DFT results

| formula | symmetry | experiment | method | volume [A^3/atom] |
|---|---|---|---|---|
| rock-salt ZrC | Fm-3m | volume 12.98 Å³/atom (298 K, diffraction) | AM05 | 12.7 |
| tetragonal ordered Sn₀.₇₅Si₀.₂₅ | P4̄m2, tetragonal | - | MACE-MPA-0 (machine-learned potential) | 31.1 |
| orthorhombic Ni₂RuSi₆ | Immm, orthorhombic | - | DFT-PBEsol | 13.5 |
| TaNb2C3 | Immm | - | DFT-PBEsol | 11.0 |
| tetragonal Ni₂RhMgC | P4/mmm, tetragonal | - | DFT-PBEsol | 11.5 |
| TaNbCl8 | C2 | - | MACE-MPA-0+D3(BJ) (machine-learned potential) | 24.9 |
| monoclinic ordered W₀.₄Mo₀.₆ | C2/m, monoclinic | - | PET-OMat-S (machine-learned potential) | 15.9 |
| cubic Al₃BP₄ | P4̄3m, cubic | - | revPBE+D3 | 18.1 |